DFT results

- Bi2Sb2STe5 [R3m]: HSE06 computed Eg^dir 0.679 eV, harmonic mean of the directional hole effective masses 0.316 m₀
- Sn2S3Se [P-1]: optB88-vdW (remark: doubtful: it includes the strain energy of another functional's geometry) E_f -0.48 eV/atom
- InSc2N3 [I-4m2], on the lattice of InGa2N3: r2SCAN computed Eg^dir 2.728 eV
- Hf2NbGe [P4/mmm]: r2SCAN V/N 18.9 Å3/atom
- Mg4CuGa [I422]: PET-OMat-S (machine-learned potential) V/N 19.2 Å3/atom
- In2AsBi [I-42d]: HSE06 E_f -0.19 eV/atom
- Rh [I4/mmm]: vdW-DF3-opt1 V/N 14.0 Å3/atom [expt.: Rh (Fm-3m): volume 13.75 Å³/atom (diffraction)]
- LaTi2SnC [P4/mmm]: PBEsol transverse acoustic velocity vT in polycrystalline form 2.785 km s⁻¹, Debye temperature from elastic wave velocities 345.9 K